First-principles data

LaSbSe4 (space group P21/m) by r2SCAN+D4 → B0 60 GPa
Ba₈SnO₆ (space group No. 63) by r2SCAN → B0 47 GPa
W₁₀Ge₁₀Si₉ (space group No. 38) by r2SCAN → B0 200 GPa
Sc₅Pt₂₆Te₁₀ (space group No. 82) by r2SCAN → B0 46 GPa
Th₆N₅F (space group No. 12) by PBEsol → B0 173 GPa
Hf₂ReRh (space group No. 225) by r2SCAN → B0 209 GPa
Mn₄O₇ (space group No. 148) by r2SCAN+U → B0 105 GPa
Sn₄W₄O₁₇ (space group No. 1) by r2SCAN+U → B0 68 GPa
SrB₂O₄ (space group No. 60) by r2SCAN+rVV10 → B0 79 GPa
Sr₂GaV₂O₉ (space group No. 11) by r2SCAN+U → B0 66 GPa
Sc₂Sb (space group No. 129) by r2SCAN → B0 76 GPa
Ba₂Mg₄Cu₆Si₃ (space group No. 166) by r2SCAN → B0 42 GPa
CuSCN (space group No. 186) by r2SCAN → B0 53 GPa
PtSi (space group P212121) by r2SCAN → B0 178 GPa
Cs₁₀AgCu₄Nb₄SbTe₂₀ (space group No. 5) by r2SCAN → B0 13 GPa
MgNi₂O₄ (space group No. 66) by r2SCAN+U → B0 152 GPa
TlScO3 (space group R3c) by r2SCAN → B0 157 GPa
Zn24S23 (space group Pm) by r2SCAN → B0 74 GPa
CsRu₄GaAl₂Ge (space group No. 129) by r2SCAN+rVV10 → B0 57 GPa
Sr7MgBe13As14 (space group P3) by r2SCAN → B0 68 GPa
V₃ReFeSb (space group No. 38) by r2SCAN → B0 130 GPa
CaZrSb (space group No. 129) by r2SCAN+rVV10 → B0 66 GPa
Co₂NiGe₃ (space group No. 19) by r2SCAN → B0 156 GPa
alpha-AgGaO₂ (space group No. 166) by r2SCAN+rVV10 → B0 166 GPa [observed: bulk modulus = 172 GPa (delafossite, powder, high-pressure X-ray diffraction)]